Compound	Space group	Case	Theory	Remark	Result	expt.
SiGe2N4	P21/m	neutral Si vacancy, 28-atom cell, from the pure elements	AM05	doubtful: it includes the strain energy of another functional's geometry	energy of formation 11.41 eV	-
TaAlB4	Pmmm	-	LDA	-	D(E) averaged from about 0.4 eV below to about 0.4 eV above EF 0.201 states/eV per atom	-
CoNi2O3	P-3m1	-	PBEsol	-	D(E) averaged from about 0.4 eV below to about 0.4 eV above EF 1.068 states/eV per atom; spin polarization P close to the Fermi level -40.27 %; largest local magnetic moment (spin contribution) 2.237 Bohr magnetons	-
HfCoSi	Imm2	neutral native cobalt interstitial (Co_i), -0.75% biaxial strain in the (110) plane of the ordered structure, 24-atom supercell, referenced to the pure elements	PET-OMat-S (machine-learned potential)	-	energy of formation -1.76 eV	-
chalcopyrite CuGaSe2	-	(110) face, 6.0 Å thick	r²SCAN+D3(BJ)	doubtful: it includes the strain energy of another functional's geometry	surface energy γ 0.54 J/m^2	-
CoPdAs	Pnma	(001) face, 10.4 Å thick	PBE	-	work function Φ 4.65 eV	-
Si2As2O	Cmc21	(010) face, 9.5 Å thick	PBEsol	-	surface energy γ 0.61 J/m^2	-
MoIr3	Pm-3m	-	PBEsol	-	lattice constant a 3.850 Å; mass density 19.58 g/cm3; average nearest-neighbor distance 2.722 Å; minimum atomic pair distance r_min 2.722 Å	-
Co2FeSi	Fm-3m	neutral Fe-on-Co antisite, 32-atom cell, from the pure elements	PBE	doubtful: it includes the strain energy of another functional's geometry	energy of formation -0.20 eV	-
Co	Fm-3m	-	PBEsol	-	spin polarization P close to the Fermi level -68.47 %; largest local magnetic moment (spin contribution) 1.734 Bohr magnetons	Co (cubic close-packed (fcc), nanocrystalline, Fm-3m): ordered moment = 1.8 μB (film, 21.6 nm, for Co, 300 K, SQUID magnetometry)
ordered MoS1.25Te0.75	P3m1	neutral molybdenum vacancy (VMo) (site 1 of 4), 36-atom cell, chemical potentials of the pure elements	PET-OMat-S+D3(BJ) (machine-learned potential)	-	energy of formation 3.77 eV	-
ZnSnN2	Pca21	(100) surface, 11.8 Å film	PBE	-	surface energy γ 1.11 J/m^2	-
CrAsBr	R3m	-	MS2	-	calculated largest Eg near the Fermi energy 0.332 eV; calculated E_LUMO − E_HOMO 0.332 eV	-
Sn2CGe	P-4m2	neutral native tin interstitial (Sn_i), 32-atom cell, chemical potentials of the pure elements	PBE	-	energy of formation 1.98 eV	-
MnCoGe2	C2/m	(100) face, 5.5 Å thick	PBEsol	-	D(E) averaged from about 0.2 eV below to about 0.2 eV above EF 0.609 states/eV per atom; spin polarization P close to the Fermi level -26.66 %; largest local magnetic moment (spin contribution) 3.157 Bohr magnetons	-
GaVC2	P63mc	mercury-on-gallium substitution (Hg_Ga), x_Hg = 12.5%	PBEsol	doubtful	c-axis length 10.14 Å; ⟨d⟩ from the doped site to its 4 NNs 2.208 Å	-
ordered Ta0.25Nb0.75As0.25P0.75	Cm	(010) face, 8.4 Å thick	PBE	-	calculated VBM–CBM gap 0.00 eV	-
C49 TiSi2	Cmcm	(001) face, 3.6 Å thick	PBE	-	average nearest-neighbor distance 2.452 Å; slab thickness between the outermost nuclei 2.021 Å; minimum atomic pair distance r_min 2.365 Å	-
chalcopyrite CuGaTe2	I-42d	(110) surface, 8.5 Å film	HSE03	-	calculated direct band gap 1.708 eV	bulk CuGaTe2 (chalcopyrite, I-42d): band gap = 1.18 eV
ordered GaSe0.5S0.5	P-6m2	chlorine-on-sulfur substitution (ClS), 1 out of 8	PBE0	doubtful	total spin magnetic moment of the cell 0.500 Bohr magnetons; largest local magnetic moment (spin contribution) 0.041 Bohr magnetons	-
Si8Ge7C	F-43m	-	PBEsol	-	D(E) averaged from about 0.4 eV below to about 0.4 eV above EF 0.101 states/eV per atom; mixing energy relative to SiC and SiGe in the F-43m structure 163.4 meV atom⁻¹	-
Al3GaN4	Pm-3m	Mg substituting for Ga, 1 in 4	PBEsol	-	substitution energy E_sub -0.44 eV	-
Al2NP	R3m	-	MACE-MPA-0 (machine-learned potential)	-	elastic modulus C44 54.93 GPa; VRH Poisson's ratio 0.297; empirically estimated Vickers hardness 8.019 GPa; longitudinal sound speed in the polycrystalline material 8.246 km s⁻¹; aggregate shear-wave velocity VS 4.427 km s⁻¹; θD^el 594.7 K	-
CaPbF4	P21/m	(010) surface, 7.5 Å film	PBE	-	conduction band minimum below the vacuum level 1.87 eV	-
ordered InSb0.5As0.25P0.25	P-42m	neutral indium-on-arsenic antisite defect (InAs), 32 atoms per supercell	PBE	-	average nearest-neighbor outward relaxation at the defect site 0.106 Å; maximum host-atom displacement 0.209 Å	-
zinc-blende BP	F-43m	(110) surface, 4.8 Å film	HSE06	doubtful: the step to a band edge, which was taken from another method's bands, may not hold here	valence band maximum below the vacuum level 6.14 eV	-
WGe2	I4/mmm	(110) surface, 7.0 Å film	PBEsol	-	D(E) averaged from about 0.2 eV below to about 0.2 eV above EF 0.627 states/eV per atom	-
ordered HgS0.5Se0.5	P3m1	(11-20) face, 4.3 Å thick	LDA	-	conduction band minimum below the vacuum level 4.33 eV	-
FeB	Cmcm	(001) face, 5.9 Å thick	r2SCAN	doubtful: it includes the strain energy of another functional's geometry	surface energy γ 3.04 J/m^2	-
ScCu2InO4	P-3m1	neutral scandium-on-indium antisite defect (ScIn), in-plane strain: -1% biaxial, plane: (0001), cell size: 32 atoms, μi = μi(pure element)	PET-OMAD-S (machine-learned potential)	-	energy of formation -4.81 eV	-
CdNiSe2	R3m	(11-20) face, 8.2 Å thick	PET-OMat-S (machine-learned potential)	-	surface energy γ 0.25 J/m^2	-
IrBr3	C2/m	2D sheet, 1-layer	SevenNet-0+D3(BJ) (machine-learned potential)	-	cleavage energy Ecl 0.29 J/m^2	-